Simulation summary

Calculations on CdH2Li (P4/mmm, No. 123) with vdW-DF yield an energy of formation of 0.1 eV per atom.
With r2SCAN, we obtain for ordered Hg0.5Zn0.5S (P3m1, No. 156) (remark: doubtful: it includes the strain energy of another functional's geometry) an energy of formation of -0.6 eV per atom.
Calculations on MgCdS2 (P3m1) with PET-OMAD-S (machine-learned potential) yield an energy of formation of -1.0 eV per atom.
Calculations on AlN3ScY (C2/m, No. 12) with PW91 (remark: doubtful: it includes the strain energy of another functional's geometry) yield an energy of formation of -1.7 eV per atom.
With PET-OMat-S (machine-learned potential), we obtain for ordered Sn0.3Ge0.7 (R3m, No. 160) an energy of formation of 0.1 eV per atom.
Calculations on ordered In0.5Ga0.5P (P3m1, No. 156) (P3m1-ordered, unlike-pair fraction 12%) with LDA yield an energy of formation of -0.3 eV per atom.
Calculations on B6Mg2Mo (P6/mmm, No. 191) with PBEsol yield an energy of formation of -0.3 eV per atom.
With r2SCAN+rVV10, we obtain for a two-dimensional structure of HfSe6TiZr (remark: doubtful: it includes the strain energy of another functional's geometry) an energy of formation of -1.4 eV per atom.
With rSCAN, we obtain for GeHfIn4O14Si2 (Cm, No. 8) (remark: doubtful: it includes the strain energy of another functional's geometry) an energy of formation of -2.4 eV per atom.
With AM05, we obtain for γ-N4Si3 an energy of formation of -1.2 eV per atom. In experiments on it, the formation enthalpy is -1.149 eV/atom (powder, oxide melt drop solution calorimetry).
Calculations on LuAsSe2Te2 (P-6m2) with PBE (remark: doubtful: it includes the strain energy of another functional's geometry) yield an energy of formation of -0.5 eV per atom.
Calculations on LuO3Y (P3m1, No. 156) with PBE yield an energy of formation of -3.5 eV per atom.